First-principles data

| Compound | Symmetry | System | Theory | Remark | Result | measured |
|---|---|---|---|---|---|---|
| tetragonal Zn₂LiBO₄ | I4̄ | - | r²SCAN | - | magnetic moment per atom 0.0 Bohr magnetons per atom | - |
| zinc-blende ZnO | - | - | r2SCAN+rVV10 | - | magnetic moment per atom 0.0 Bohr magnetons per atom | ZnO (P63mc): saturation moment per atom = 0.0045 μB (298 K, defect-induced magnetism, 480 nm thick film, maximum versus thickness; bulk is diamagnetic, SQUID magnetometry) |
| orthorhombic LuLaSe₃ | Cmcm | - | HSE06 | - | computed band gap Eg 1.2 eV | - |
| orthorhombic ScLiSiO₄ | Pnma | - | r²SCAN | - | magnetic moment per atom 0.0 Bohr magnetons per atom | - |
| tetragonal Ag₂Rh₂Mg₃Sm | P4/mmm | - | r²SCAN | - | formation energy from the elements -0.4 eV atom⁻¹ | - |
| hexagonal tantalum diboride (TaB₂) | P6₃/mmc | - | r²SCAN | - | magnetic moment per atom 0.0 Bohr magnetons per atom | - |
| cubic SnLu₂S₄ | Fd3̄m | - | r²SCAN | - | average volume per atom 26 Å³ per atom | - |
| orthorhombic Sn₇Pb₂Cs₄ | Imm2 | - | r²SCAN | - | ρ 4.87 g/cm3; decomposition energy ΔEd (compound minus competing phases) 0 meV per atom; cohesive energy per atom 2.70 eV atom⁻¹ | - |
| tetragonal CuKTe | I4/mmm | - | PBE | - | ρ 3.00 g/cm3; decomposition energy ΔEd (compound minus competing phases) 116 meV per atom; cohesive energy per atom 2.75 eV atom⁻¹ | - |
| rhombohedral InLi₄ | R3̄m | compare: mixture | PBEsol against the same mixture | - | PBEsol energy relative to the mixture of competing phases 4 meV per atom | - |
| wurtzite-derived BeCN₂ | - | - | r2SCAN+rVV10 | - | average volume per atom 6 Å³ per atom | - |
| cubic SnTa₆Sb | Pm3̄ | - | PBE | - | average volume per atom 19 Å³ per atom | - |
| krausite (KFe(SO₄)₂·H₂O) | - | - | r2SCAN+rVV10 | - | formation energy from the elements -1.6 eV atom⁻¹ | - |
| orthorhombic LaRb₂Br₅ | Pnma | - | HSEsol | - | computed band gap Eg 5.4 eV | - |
| hexagonal Mn₂Ti | P6₃/mmc | - | r²SCAN | - | formation energy from the elements -0.1 eV atom⁻¹ | formation enthalpy = -86.75 kJ/mol (298 K, drop calorimetry) |
| cubic Mn₁₂MgLu₁₀C₁₈ | I4̄3m | double counting: fixed, kelvin: 600 | PBEsol+DMFT at 600 K with a fixed double counting | - | magnetic-ion character at the poorer band edge in DMFT, set to 0 if gapless or if a wide band determines the gap 0.0 %; DMFT lasting moment m averaged over the Mn sites 0.3 Bohr magnetons | - |
| hexagonal trilithium bismuthide (Li₃Bi) | P6₃/mmc | - | PBE | - | formation energy from the elements -0.5 eV atom⁻¹ | Li3Bi (Fm-3m): formation enthalpy = -232.3 kJ/mol |
| tetragonal Ta₄HfC₄N | I4/m | - | r²SCAN | - | formation energy from the elements -0.9 eV atom⁻¹ | - |
| CsCdSb | P4/nmm | - | r2SCAN+rVV10 | - | formation energy from the elements -0.5 eV atom⁻¹ | - |
| orthorhombic CeB₂C | Pmma | - | r²SCAN | - | bulk modulus K 165 GPa | - |
| NaMn2O4 | P4122 | - | r²SCAN | - | computed band gap Eg 0.7 eV | - |
| HgF2 | P-6m2 | - | r²SCAN | the magnetic order is undecided | magnetic moment per atom 0.0 Bohr magnetons per atom | - |
| trigonal Cu₂CaSrP₂ | P3̄m1 | - | HSE06 | - | average volume per atom 20 Å³ per atom | - |
| GdNi3Sn2 | P6/mmm | - | r²SCAN | - | average volume per atom 17 Å³ per atom | - |